First-principles data

1. CuNiRu (Imm2), P = 7.5 GPa: rev-vdW-DF2 volume per atom 11.8 Å3/atom
2. Sn6SSeTe4 (Cm): LDA volume per atom 31.9 Å3/atom
3. Pt4In3Ga (I4/mmm): PBEsol volume per atom 16.8 Å3/atom
4. V5Ge3 (P63/mcm): r²SCAN (remark: doubtful) volume per atom 14.1 Å3/atom; vs measured: volume = 14.23 Å³/atom (diffraction)